Within DFT (LDA), GeBiGaTe4 (space group P2) (using the GeBiSbTe4 cell parameters) is found to have a density of states within about 0.4 eV of the Fermi level of 0.392 states/eV per atom.
Within DFT (LDA), an ultrathin sheet of ordered GeS<sub>0.5</sub>Se<sub>0.5</sub> (uniaxial strain ε<sub>yy</sub> = +1%, y in-plane and ⊥ shortest lattice vector) is found to have an electron affinity of 3.6 eV.
Within DFT-PBEsol, CsCl-type AuZn is found to have a density of states within about 0.2 eV of the Fermi level of 0.231 states/eV per atom, a mean Fermi velocity of 14.85 10⁵ m/s, a shear modulus (Hill average) of 23.51 GPa, a Young's modulus (Hill average) of 66.94 GPa, an elastic constant C11 of 151.5 GPa and an elastic constant C12 of 142.8 GPa. As measured, AuZn (Pm-3m) has a C11 of 147.4 GPa (single crystal, experiment) and a C12 of 133.9 GPa (single crystal, experiment).
Within PET-OMat-S (machine-learned potential), Sn<sub>2</sub>Mo<sub>3</sub>Ge<sub>5</sub> (space group I-4m2, no. 119) is found to have a volume of 24 Å³ per atom.
Within PBE+D3+SOC, Ag3Cu3Al2 (space group R-3m) (-3.6% biaxial strain in the (0001) plane) is found to have a computed band gap of 0.0 eV.
Within DFT-PBEsol, Sr2HfRuO6 (space group C2/m) is found to have a volume of 13 Å³ per atom.
SnSi<sub>2</sub>Ge<sub>3</sub> (space group P3m1, no. 156) was studied in SevenNet-l3i5 (machine-learned potential), where its volume equals 24 Å³ per atom.
BaCu2SnSe4 (space group Ama2) (-2.4% biaxial strain in the (100) plane) was studied in DFT-PBE (remark: doubtful), where its strain normal to the (100) plane equals 1.655 %.
Within DFT-HSE06, Hf<sub>3</sub>SiO<sub>8</sub> (space group Cmmm, no. 65) (Pmmn ordered phase) is found to have a computed band gap of 4.4 eV.
Within rSCAN, ordered IrGe<sub>0.125</sub>Si<sub>0.875</sub> (space group R3, no. 146) (remark: doubtful: it includes the strain energy of another functional's geometry) is found to have an energy of formation of -0.5 eV per atom.
Si<sub>2</sub>C<sub>3</sub> (space group I-4m2, no. 119) was studied in DFT (LDA), where its mean electron mass equals 0.37 electron masses.
Within PET-OMat-S (machine-learned potential), TlSe-type TlS (external pressure of 2 GPa) is found to have a volume of 26 Å³ per atom. In the lab, TlS (I4/mcm) at ambient pressure shows a volume of 25.76 Å³/atom (diffraction).
Within AM05, ZnSiPBi (space group R3m, no. 160) is found to have an energy of formation of 0.3 eV per atom.
Within optB88-vdW, Hf<sub>2</sub>Ta<sub>3</sub>MoC<sub>6</sub> (space group Cm, no. 8) is found to have a computed band gap of 0.0 eV.
TiMoN<sub>2</sub> (space group P-3m1, no. 164) (external pressure of 15 GPa) was studied in LAK (remark: doubtful), where its mean Fermi velocity equals 3.809 10⁵ m/s.
CdZn5S6 (space group P3m1) was studied in PBEsol+D3, where its computed smallest direct gap equals 1.582 eV.
Within DFT-PBEsol, V4Ag5 (space group I4/mmm) is found to have a density of states within about 0.2 eV of the Fermi level of 0.638 states/eV per atom.
MgGaAlO4 (space group Imma) (-2.4% uniaxial strain along [100]) was studied in PET-OMAD-S (machine-learned potential), where its energy relative to the unstrained cell equals 4.437 meV/atom and its uniaxial stress, positive in tension equals -6.098 GPa.
Na<sub>4</sub>MgAu (space group I422, no. 97) was studied in PET-OMAD-S (machine-learned potential), where its energy of formation equals -0.1 eV per atom.
ordered Sn<sub>0.5</sub>Ge<sub>1.5</sub>SiN<sub>4</sub> (space group Pm, no. 6) (+0.75% uniaxial strain parallel to [100]) was studied in DFT-PBE, where its mean electron mass equals 0.29 electron masses.
Within PBE+D3(BJ), AuGaBr<sub>4</sub> (space group C2/m, no. 12) (remark: doubtful) is found to have a computed band gap of 1.6 eV.
ScGa<sub>2</sub>AlO<sub>6</sub> (space group R3, no. 146) was studied in DFT (LDA), where its hole mass (harmonic mean over directions) equals 2.071 m_e.
Cu<sub>3</sub>TaAs<sub>2</sub>I<sub>2</sub> (space group Cmm2, no. 35) was studied in DFT-r2SCAN, where its computed band gap equals 0.6 eV.
HfMoS<sub>5</sub> (space group Pmn2<sub>1</sub>, no. 31) (with the lattice vectors of TiMoS<sub>5</sub>) was studied in DFT-PBE, where its density of states within about 0.4 eV of the Fermi level equals 0.455 states/eV per atom.